Hf3O9Pb2Sn in No. 65 was studied in LAK, where its calculated band gap equals 2.76 eV.

CuNi2Se6 in No. 12 (uniaxially strained by -1% along [010]) was studied in HSE12, where its calculated band gap equals 0.00 eV.

Within rVV10, CrRhTe in No. 63 (pressure: 4 GPa) is found to have a calculated band gap of 0.00 eV.

Within HSE06 hybrid DFT, MoO4Sr in No. 141 is found to have a calculated band gap of 5.55 eV.

SnSi5N8 in F-43m was studied in DFT (PBEsol), where its calculated band gap equals 3.31 eV.

CuNiO2 in No. 47 was studied in DFT (PBEsol), where its calculated band gap equals 0.00 eV. Measurements on CuNiO2 (phase not stated) find a band gap of 2.4 eV (sol-gel film on p-Si).

GeIr4Pd4Si3 in No. 107 was studied in optB88-vdW, where its calculated band gap equals 0.00 eV.

NiOsPtRh in No. 47 (+2.4% equibiaxial strain in (010)) was studied in HSE06 hybrid DFT, where its calculated band gap equals 0.00 eV.

Within AM05, CNb2 in No. 164 (+2.25% equibiaxial strain in (10-10)) is found to have a calculated band gap of 0.00 eV. Experiment gives unstrained NbC0.5 (alloy, orthorhombic) a band gap of 0 eV (a metal, no gap).

CsCl-type InRh in No. 221 (+0.5% equibiaxial strain in (110)) was studied in HSE06 hybrid DFT, where its calculated band gap equals 0.00 eV.

Cr7V in No. 139 (pressure: 6 GPa) was studied in DFT (PBEsol), where its calculated band gap equals 0.00 eV.

Ag2ZnSnS4 in Aem2 was studied in PBEsol+D3(BJ) (remark: doubtful: the gap is so narrow that the bands may be crossed or inverted), where its calculated band gap equals 0.10 eV.

1T-SiTe2 (uniaxially strained by -3% along [11-20]) was studied in HISS, where its calculated band gap equals 0.00 eV.

BaNi3Si in No. 129 was studied in r2SCAN+rVV10, where its calculated band gap equals 0.00 eV.

stannite Cu2GeSe4Zn in No. 121 (pressure: 0.5 GPa) was studied in HSEsol, where its calculated band gap equals 0.78 eV. When Cu2GeSe4Zn (I-4) at ambient pressure is measured, the band gap is 1.38 eV (powder, diffuse reflectance).

Within PBEsol+D3(BJ), N in No. 205 is found to have a calculated band gap of 7.20 eV. As measured, N2 (Pa-3) has an optical gap of 8.5 eV (film, 6 K, VUV absorption).